{"compound": "Ca4BiTe2Br", "space_group": "I4/mmm", "method": "DFT-LDA", "calculated lowest direct bandgap [eV]": 0.754}
{"compound": "Mg₆O₈Ti", "space_group": "Fm3̄m, No. 225", "method": "TASK", "calculated lowest direct bandgap [eV]": 4.652}
{"compound": "NaLi3B2F10", "space_group": "C2/m", "method": "DFT-LDA", "calculated lowest direct bandgap [eV]": 7.169}
{"compound": "HfPtSe₃Te", "space_group": "P3m1, No. 156", "system": "(0001) biaxial strain, ε∥ = +1.5%, ε⊥ = 0", "method": "r2SCAN+D3(BJ)", "calculated lowest direct bandgap [eV]": 0.847}
{"compound": "P₄SiTl₂Zn", "space_group": "I4̄2m, No. 121", "method": "B3LYP+SOC", "calculated lowest direct bandgap [eV]": 1.158, "Voigt–Reuss–Hill shear modulus [GPa]": 39.20, "isotropic Young's modulus in the Voigt–Reuss–Hill (VRH) scheme [GPa]": 97.29, "elastic stiffness constant C11 [GPa]": 99.67, "elastic stiffness constant C12 [GPa]": 42.14, "elastic stiffness constant C13 [GPa]": 45.48}
{"compound": "HgPb₃Se₂Te₂", "space_group": "P3m1, No. 156", "method": "r²SCAN", "calculated lowest direct bandgap [eV]": 0.845}
{"compound": "wurtzite GaP", "space_group": "P63mc", "system": "+3.6% biaxial strain in the (10-10) plane, other dimensions held", "method": "SCAN0", "calculated lowest direct bandgap [eV]": 2.805, "lab value": "GaP (wurtzite, P63mc): band gap = 2.13 eV (nanostructure, 4 K)"}
{"compound": "Al7NP6", "space_group": "I-4m2", "system": "on the lattice of Ga7NP6", "method": "HSE", "calculated lowest direct bandgap [eV]": 2.167}
{"compound": "O₆PbSc₂Sn", "space_group": "R3, No. 146", "system": "ε_biax = +1% in the (0001) plane", "method": "HSE", "calculated lowest direct bandgap [eV]": 3.523, "strain energy per atom [meV per atom]": 2.569, "average in-plane stress (tensile positive) [GPa]": 3.136}
{"compound": "GaPtV", "space_group": "F4̄3m, No. 216", "method": "HSE", "calculated lowest direct bandgap [eV]": 1.255}
{"compound": "RbHS", "space_group": "Cmcm", "system": "-2% biaxial strain in the (001) plane", "method": "RS-DDH", "calculated lowest direct bandgap [eV]": 5.622}
{"compound": "ordered Cd₀.₄Hg₀.₄Zn₀.₂Se", "space_group": "Cm, No. 8", "system": "ε_biax = +1.5% in the (001) plane", "method": "LC-ωPBE", "calculated lowest direct bandgap [eV]": 5.303, "strain energy per atom [meV per atom]": 2.776, "average in-plane stress (tensile positive) [GPa]": 1.116}
{"compound": "Br₄K₂RbTl", "space_group": "P2/m, No. 10", "system": "(001) biaxial strain, ε∥ = +3.6%, ε⊥ = 0", "method": "r²SCAN", "calculated lowest direct bandgap [eV]": 4.253}
{"compound": "CaHgSe₂", "space_group": "R3̄m, No. 166", "method": "MS2", "calculated lowest direct bandgap [eV]": 1.315}
{"compound": "Cu2HgBrCl2I", "space_group": "P1", "system": "+1.6% biaxial strain in the (001) plane", "method": "r2SCAN+rVV10+SOC", "calculated lowest direct bandgap [eV]": 0.543}
{"compound": "O₃ScY", "space_group": "R3̄, No. 148", "method": "optB86b-vdW", "calculated lowest direct bandgap [eV]": 4.569}
{"compound": "ordered Ga₀.₅Al₀.₅N", "space_group": "R3m, No. 160", "system": "ε_biax = +1.2% in the (0001) plane", "method": "HSE", "calculated lowest direct bandgap [eV]": 3.776}
{"compound": "ordered Mg₀.₈Zn₀.₂S₀.₄Te₀.₆", "space_group": "R3m, No. 160", "method": "PBE0", "calculated lowest direct bandgap [eV]": 2.858}
{"compound": "chromium ditelluride", "space_group": "P6₃/mmc, No. 194", "method": "HSE12", "remark": "not the ground state; doubtful", "calculated lowest direct bandgap [eV]": 1.090}
{"compound": "B4 magnesium selenide", "method": "DD-PBE0", "calculated lowest direct bandgap [eV]": 4.075, "lab value": "MgSe (zincblende, F-43m): band gap = 4.0 eV"}
{"compound": "zinc(II) oxide", "space_group": "P6₃/m, No. 176", "method": "evGW0@PBEsol", "calculated lowest direct bandgap [eV]": 2.966, "lab value": "ZnO (wurtzite, P63mc): band gap = 3.2 eV"}
{"compound": "AuSbTe", "space_group": "C2/c, No. 15", "method": "revTPSS", "calculated lowest direct bandgap [eV]": 0.479}
{"compound": "barium metagermanate", "space_group": "R3̄, No. 148", "method": "r2SCAN+D3(BJ)", "calculated lowest direct bandgap [eV]": 4.319}
{"compound": "HOScSe", "space_group": "P2₁/m, No. 11", "method": "r2SCAN+D3(BJ)", "calculated lowest direct bandgap [eV]": 2.201}
{"compound": "Ca₄MgTe₅", "space_group": "Immm, No. 71", "system": "ε_biax = -1% in the (001) plane", "method": "HSE", "calculated lowest direct bandgap [eV]": 2.610}
{"compound": "delafossite copper(I) gallium oxide", "system": "under uniaxial strain of -0.8% in the [0001] direction", "method": "HISS", "calculated lowest direct bandgap [eV]": 4.642, "lab value": "CuGaO2 (Pna21): optical gap = 1.47 eV (at an unstated temperature, by diffuse reflectance, on a powder)"}
{"compound": "CaIn2P2", "space_group": "R-3m", "method": "mTASK", "calculated lowest direct bandgap [eV]": 1.731}
{"compound": "ordered Cd₀.₂₅Hg₀.₇₅O", "space_group": "Pm, No. 6", "system": "ε_biax = +1% in the (010) plane", "method": "HSEsol+SOC", "calculated lowest direct bandgap [eV]": 2.003}
{"compound": "hafnium germanate", "space_group": "Cmmm, No. 65", "system": "pressure: 20 GPa", "method": "DFT-LDA", "calculated lowest direct bandgap [eV]": 1.876}
{"compound": "HgSSe₂Zn₂", "space_group": "P3m1, No. 156", "method": "MS-B86bl", "calculated lowest direct bandgap [eV]": 0.285}
{"compound": "Br₄CaTl₂", "space_group": "C2/m, No. 12", "method": "HSE", "calculated lowest direct bandgap [eV]": 4.339}
{"compound": "La2NbAsO8", "space_group": "I-4m2", "system": "+2% biaxial strain in the (100) plane", "method": "revM11", "calculated lowest direct bandgap [eV]": 11.57}